{"formula": "calcium zirconium tantalum oxide (CaZrTa2O8)", "sg": "C2, no. 5", "case": "-1.5% equibiaxial strain in (100)", "xc": "DFT-PBEsol", "strain energy [meV per atom]": 6.207, "mean in-plane stress σ∥ (positive = tensile) [GPa]": -5.523}
{"formula": "Fe4N (tetrairon nitride)", "sg": "Pm-3m, no. 221", "xc": "DFT-PBEsol", "magnetic moment per atom [Bohr magnetons per atom]": 1.58, "experiment": "saturation moment per atom = 1.8 μB (γ', 0 K)"}
{"formula": "GaAl2Sb3", "sg": "I-4m2", "xc": "PET-OMAD-S (machine-learned potential)", "K0 [GPa]": 48}
{"formula": "TiSeTe", "case": "sheet, on the lattice of ZrSeTe", "xc": "DFT-PBEsol", "computed band gap [eV]": 0.00}
{"formula": "MoRe", "sg": "Pm-3m", "xc": "DFT-PBE", "atomic volume [A^3/atom]": 15.4}
{"formula": "barium zirconium titanium oxide (Ba2ZrTiO6)", "sg": "P4/mmm, no. 123", "xc": "r2SCAN+rVV10", "computed min. direct gap [eV]": 2.429}
{"formula": "Al2Pb", "sg": "I4/mmm", "xc": "PET-OMAD-S (machine-learned potential)", "remark": "doubtful: it relaxed to a cell whose proportions differ from the given one's by over 8%", "formation energy from the elements [eV per atom]": 0.22}
{"formula": "rutile germanium dioxide", "case": "uniaxial strain ∥ [100]: -2%", "xc": "DFT-PBEsol", "strain energy [meV per atom]": 2.280, "applied uniaxial stress (σ > 0 for tension) [GPa]": -3.602}
{"formula": "rhodochrosite (MnCO3)", "sg": "R-3c", "xc": "PBE+U", "atomic volume [A^3/atom]": 10.7, "experiment": "volume = 10.32 Å³/atom (diffraction)"}
{"formula": "GeSiN2O", "sg": "Cc, no. 9", "case": "-1.5% equibiaxial strain in (010)", "xc": "DFT-PBEsol", "atomic volume [A^3/atom]": 12.6}
{"formula": "europium hafnium zirconium sulfide (Eu6Hf3Zr2S16)", "sg": "I4/mmm, no. 139", "xc": "PBE+U", "largest local magnetic moment (spin contribution) [μB]": 6.740}
{"formula": "CoAgCu2", "sg": "Pmm2", "case": "+0.8% uniaxial strain along [001]", "xc": "AM05", "DOS near EF (about ±0.2 eV) [states/eV per atom]": 0.888, "mean magnitude of the group velocity on the Fermi surface [10⁵ m/s]": 2.923, "spin polarization ratio near the Fermi energy [%]": -62.04, "largest local magnetic moment (spin contribution) [μB]": 1.520, "strain energy [meV per atom]": 0.332, "applied uniaxial stress (σ > 0 for tension) [GPa]": 1.137}